Simulation summary

- Sc5SbTe4 (001) surface (space group I4/m, no. 87): DFT (r2SCAN) surface energy γ 0.44 J/m²
- Sm3Cu6Sn5 (space group Immm, no. 71): DFT (r2SCAN) shear elastic modulus 52 GPa, Young's modulus (Y) 132 GPa
- Rb2Pb2Ge2O7 (space group P-3m1): G0W0 with spin-orbit coupling calculated band gap Eg 5.15 eV
- wurtzite indium(III) antimonide (space group P6_3mc, no. 186), hydrogen at an interstitial site: r2SCAN+rVV10, against HSE06's band edges defect formation energy of interstitial hydrogen in the +1 charge state for EF at the top of the valence band 1.60 eV
- Er2HfS5 (space group Pnma, no. 62): hybrid DFT (HSE06) cell volume per atom 19.7 A^3/atom
- K2Si (space group R-3m), (20-25) surface: r2SCAN+rVV10 surface energy γ 0.32 J/m²
- ullmannite-type IrSbSe (210) surface: r2SCAN+rVV10 surface energy γ 1.70 J/m²
- HfTa2N4 (023) surface (space group Cmcm, no. 63): BEEF-vdW, on RPBE's structures H adsorption energy (BEEF-vdW) -0.99 eV
- K4Bi2O5 (space group P-1): hybrid DFT (HSE06) calculated lowest direct bandgap 3.76 eV, calculated E_gap with SO coupling 3.69 eV
- SbO(PO4) (space group C2/c, no. 15): hybrid DFT (HSE06) calculated lowest direct bandgap 4.90 eV, calculated E_gap with SO coupling 4.90 eV
- Na2Sc3Te6 (001) surface (space group C2/m, no. 12): DFT (r2SCAN) E_vac − EF 3.37 eV
- Mn2As (dimanganese arsenide) (space group P4/nmm, no. 129): DFT (r2SCAN) cell volume per atom 15.7 A^3/atom [experiment: volume 14.86 Å³/atom (diffraction)]
- Pd4AlSi (space group Pmc2_1, no. 26), slab: large: DFT (r2SCAN) (remark: −1.16 eV on another face) E_ads(S) from r2SCAN -1.688 eV
- BiScO4 (space group P2/c): DD-r2SCANH with spin-orbit coupling calculated band gap Eg 3.07 eV
- Sc5S7 (space group C2/m, no. 12): the RPA on the rivals' mixture (on r2SCAN's orbitals) energy relative to the competing phase assemblage in the random-phase approximation 43 meV per atom
- Sn7SbO16 (010) surface (space group Immm, no. 71): DFT (r2SCAN) surface energy γ 1.10 J/m²